Crystal & Space group & measured & Theory & Remark & Result \\
\hline
LaTaPt$_{2}$Sn$_{2}$ & Pmn2$_{1}$ & - & DFT-r2SCAN & - & V$_{zz}$ at the La nucleus -6.13 ×10²¹ V/m²; electric field gradient asymmetry η at the lanthanum nucleus 0.09; size of the La NMR quadrupolar coupling C$_{Q}$ 30.5 MHz; La NQR frequency ν$_{NQR}$ (highest line) 6.53 MHz; V$_{zz}$ at the Ta nucleus 5.22 ×10²¹ V/m²; electric field gradient asymmetry η at the tantalum nucleus 0.06 \\
ordered HgTe$_{0.5}$S$_{0.5}$ & I-42d & - & DFT-HSE06 & - & calculated electronic band gap 0.0 eV \\
CaYNi2 & R3m & - & r2SCAN+rVV10 & - & volume-normalised absorption cross-section of a small spherical particle in water over 400–700 nm 23 μm²/μm³; volume-normalised absorption cross-section of a small spherical particle in water over 700–1350 nm 7.2 μm²/μm³ \\
Sr$_{2}$In$_{2}$Bi$_{3}$ & C2/m & - & r2SCAN+rVV10 & - & per-atom electron population of the occupied In(5s) states 1.4; E$_{F}$-referenced center of mass of the occupied In 5s partial DOS -5.25 eV; per-atom electron population of the occupied In(5p) states 1.8; per-atom electron population of the occupied Bi(6s) states 1.7; E$_{F}$-referenced center of mass of the occupied Bi 6s partial DOS -10.98 eV; per-atom electron population of the occupied Bi(6p) states 3.9 \\
C12H18Cd3N12O2S4 & P-1 & - & r2SCAN+rVV10 & - & energy separation between the two highest valence bands 0.01 eV \\
Sr$_{3}$Sc$_{2}$(SeO$_{3}$)$_{6}$ & R-3c & - & r2SCAN shifted to the HSE06 gap & - & RI at 589 nm (polarization ⊥ c) 1.86; refractive index along the c axis at 589 nm 1.75 \\
Ba$_{5}$Bi$_{2}$O$_{2}$ & P4/mmm & - & DFT-HSE06 & - & calculated electronic band gap 0.7 eV \\
CeYC$_{2}$Br$_{2}$ & Cm & - & r2SCAN+rVV10 & - & mean atomic volume 23 Å^3/atom \\
Y$_{3}$Rh$_{2}$Sn$_{7}$ & Cmmm & - & DFT-r2SCAN & - & per-atom electron population of the occupied Y(4d) states 2.1; E$_{F}$-referenced center of mass of the occupied Y 4d partial DOS -2.37 eV; per-atom electron population of the occupied Rh(4d) states 8.5; E$_{F}$-referenced center of mass of the occupied Rh 4d partial DOS -2.87 eV; per-atom electron population of the occupied Sn(5s) states 1.4; E$_{F}$-referenced center of mass of the occupied Sn 5s partial DOS -7.71 eV \\
Pd$_{5}$Bi & Cmme & - & DFT-r2SCAN & - & volume-normalised absorption cross-section of a small spherical particle in water over 400–700 nm 18 μm²/μm³; volume-normalised absorption cross-section of a small spherical particle in water over 700–1350 nm 3.8 μm²/μm³ \\
Pd4Au5Bi & C2/m & - & DFT-r2SCAN & - & per-atom electron population of the occupied Bi(6p) states 3.0; E$_{F}$-referenced center of mass of the occupied Bi 6p partial DOS -4.18 eV \\
Sr$_{4}$MgV$_{3}$O$_{12}$ & I4/mmm & - & r2SCAN+U & - & average electron effective mass 1.20 m0 \\
MgTi$_{3}$Rh$_{4}$ & R-3m & - & DFT-r2SCAN & elastically unstable & density 8.17 g/cm³ \\
Ti3Rh4Au & R-3m & - & DFT-r2SCAN & - & CIELAB lightness L* 78; a* value -1; colour coordinate b* -5; C* 5 \\
Sr2MgMoO6 & I4/m & band gap = 2.7 eV (powder, diffuse reflectance) & GW (G₀W₀@r2SCAN) & - & calculated E$_{g}$ (direct) 4.06 eV; QP renormalization factor Z$_{VBM}$ 0.74; quasiparticle weight at the conduction band minimum 0.78; calculated band gap with SOC 4.04 eV; calculated lowest direct bandgap including spin-orbit interaction 4.06 eV \\
Sc$_{2}$Au$_{3}$In & P-3m1 & - & DFT-r2SCAN & - & bulk modulus B$_{0}$ 107 GPa \\